NbCaBa2S6 (C2/m, #12) was studied in r2SCAN, where its density equals 3.849 g/cm³, its mean distance to the nearest neighbour equals 2.611 Å, its lattice constant a equals 12.36 Å, its lattice constant b equals 6.873 Å, its lattice constant c equals 7.445 Å and its β of the conventional cell equals 125.1 °. ordered Cs0.8Li0.2I (R-3m, #166) was studied in r2SCAN, where its density equals 3.764 g/cm³, its mean distance to the nearest neighbour equals 3.692 Å, its lattice constant a equals 5.169 Å, its lattice constant c equals 67.10 Å and its mean distance from the Cs site to its 6 nearest neighbours equals 3.840 Å. Within r2SCAN, AlNiRuMn (F-43m, #216) (+1.5% [001] uniaxial strain) is found to have a density of 7.876 g/cm³, a mean distance to the nearest neighbour of 2.549 Å, a shortest distance from Mn to its first shell of neighbours of 2.549 Å, a longest distance from Mn to its first shell of neighbours of 2.549 Å and a mean transverse strain of -0.490 %. NiPtF6 (R-3) was studied in r2SCAN, where its density equals 6.423 g/cm³, its mean distance to the nearest neighbour equals 1.955 Å, its lattice constant c equals 13.64 Å, its mean distance from Pt to its 6 nearest neighbours equals 1.951 Å and its mean distance from Ni to its 6 nearest neighbours equals 1.982 Å. In the lab, NiPtF6 (R-3) shows a density of 6.35 g/cm³ (LiSbF6 type, powder) and c = 13.756 Å (single crystal, X-ray diffraction). In3AsSb2 (P3m1) was studied in r2SCAN, where its density equals 5.567 g/cm³, its mean distance to the nearest neighbour equals 2.740 Å, its lattice constant a equals 4.534 Å, its lattice constant c equals 11.11 Å and its mean distance from the As site to its 4 nearest neighbours equals 2.711 Å. Ta5NbSi4 (P4/m) was studied in r2SCAN, where its density equals 11.76 g/cm³, its mean distance to the nearest neighbour equals 2.531 Å, its lattice constant a equals 6.690 Å, its lattice constant c equals 3.502 Å, its mean distance from Nb to its 4 nearest neighbours equals 2.627 Å and its mean distance from Ta to its 4 nearest neighbours equals 2.630 Å. AlAg2Ba (R-3m, #166) was studied in r2SCAN, where its density equals 5.865 g/cm³, its mean distance to the nearest neighbour equals 2.876 Å, its lattice constant a equals 4.629 Å, its lattice constant c equals 17.40 Å and its mean distance from the Ag site to its 6 nearest neighbours equals 2.772 Å. Zn2Pd3Ti (P4/mmm, #123) was studied in r2SCAN, where its density equals 9.555 g/cm³, its mean distance to the nearest neighbour equals 2.658 Å, its lattice constant a equals 2.875 Å, its lattice constant c equals 10.47 Å and its mean distance from the Ti site to its 12 nearest neighbours equals 2.800 Å. Within rVV10, Ti3S3Se2Te (P3m1, #156) is found to have a density of 4.383 g/cm³, a mean distance to the nearest neighbour of 2.550 Å, a lattice constant a of 3.486 Å, a lattice constant c of 18.92 Å and a mean distance from the Ti site to its 6 nearest neighbours of 2.575 Å. NiLaY2 (P4mm, #99) was studied in r2SCAN, where its density equals 5.603 g/cm³, its mean distance to the nearest neighbour equals 3.085 Å, its lattice constant a equals 3.499 Å, its lattice constant c equals 9.088 Å and its mean distance from the Y site to its first shell of neighbours equals 3.528 Å. AuScTe2 (R-3m, #166) was studied in HSE06, where its density equals 6.267 g/cm³, its mean distance to the nearest neighbour equals 2.659 Å, its lattice constant a equals 4.290 Å, its lattice constant c equals 24.80 Å and its mean distance from the Te site to its 4 nearest neighbours equals 2.839 Å. Within PBEsol, H4NiO2Br2 (C2/m, #12) is found to have a density of 3.310 g/cm³, a mean distance to the nearest neighbour of 1.389 Å, a lattice constant a of 8.939 Å, a lattice constant b of 8.508 Å, a lattice constant c of 3.663 Å and a β of the conventional cell of 113.6 °. Within r2SCAN, SnInNi (Ima2, #46) is found to have a density of 8.765 g/cm³, a mean distance to the nearest neighbour of 2.730 Å, a lattice constant a of 5.442 Å, a lattice constant b of 6.380 Å, a lattice constant c of 6.378 Å and a mean distance from the Ni site to its 10 nearest neighbours of 2.734 Å. NaLuS2 (R-3m) was studied in PBEsol, where its density equals 5.140 g/cm³, its mean distance to the nearest neighbour equals 2.720 Å, its lattice constant a equals 3.852 Å, its lattice constant c equals 19.76 Å and its mean distance from the Na site to its 6 nearest neighbours equals 2.872 Å. Experiment gives it a = 3.891 Å (X-ray diffraction). Within r2SCAN, GaAg2BSe2S2 (C2, #5) is found to have a density of 5.305 g/cm³, a mean distance to the nearest neighbour of 2.179 Å, a lattice constant a of 8.134 Å, a lattice constant b of 9.818 Å, a lattice constant c of 5.599 Å and a β of the conventional cell of 133.5 °. Within r2SCAN, InTi4C2S (P-6m2, #187) is found to have a density of 5.471 g/cm³, a mean distance to the nearest neighbour of 2.291 Å, a lattice constant a of 3.165 Å, a lattice constant c of 12.68 Å and a mean distance from the C site to its 6 nearest neighbours of 2.140 Å. Within r2SCAN, TiPtSi (P-62m) is found to have a density of 10.13 g/cm³, a mean distance to the nearest neighbour of 2.492 Å, a lattice constant a of 6.382 Å, a lattice constant c of 3.778 Å and a shortest distance from Pt to another atom of 2.394 Å. Within r2SCAN, Sc2AsSe (P63/mmc) is found to have a density of 4.907 g/cm³, a mean distance to the nearest neighbour of 2.709 Å, a lattice constant a of 3.843 Å, a lattice constant c of 12.90 Å and a mean distance from the Se site to its 6 nearest neighbours of 2.816 Å. HfRb2Br6 (I4/m, #87) was studied in PBEsol, where its density equals 4.605 g/cm³, its mean distance to the nearest neighbour equals 2.818 Å, its lattice constant a equals 7.461 Å, its lattice constant c equals 10.74 Å and its mean distance from the Hf site to its 6 nearest neighbours equals 2.600 Å. Within r2SCAN, Fe2BaPAs (Fmm2, #42) is found to have a density of 6.341 g/cm³, a mean distance to the nearest neighbour of 2.442 Å and a mean distance from Ba to its 22 nearest neighbours of 3.656 Å. Within r2SCAN, TaIrGe (F-43m) (+1.6% biaxial strain in the (110) plane) is found to have a density of 13.56 g/cm³, a mean distance to the nearest neighbour of 2.593 Å, a shortest distance from Ta to its first shell of neighbours of 2.593 Å, a longest distance from Ta to its first shell of neighbours of 2.623 Å and a strain normal to the (110) plane of -1.442 %. Within r2SCAN, PbMgSe2 (P-3m1, #164) is found to have a density of 6.447 g/cm³, a mean distance to the nearest neighbour of 2.860 Å, a lattice constant a of 4.058 Å, a lattice constant c of 7.035 Å and a mean distance from the Pb site to its 6 nearest neighbours of 3.091 Å. Within PBEsol, Ga2BP3 (I-4m2) is found to have a density of 3.967 g/cm³, a mean distance to the nearest neighbour of 2.190 Å, a lattice constant a of 3.592 Å, a lattice constant c of 15.78 Å and a mean distance from the Ga site to its 4 nearest neighbours of 2.304 Å. Within r2SCAN, VNaCl6 (R-3, #148) is found to have a density of 2.223 g/cm³, a mean distance to the nearest neighbour of 2.339 Å, a lattice constant c of 6.929 Å and a mean distance from the Na site to its 12 nearest neighbours of 3.452 Å.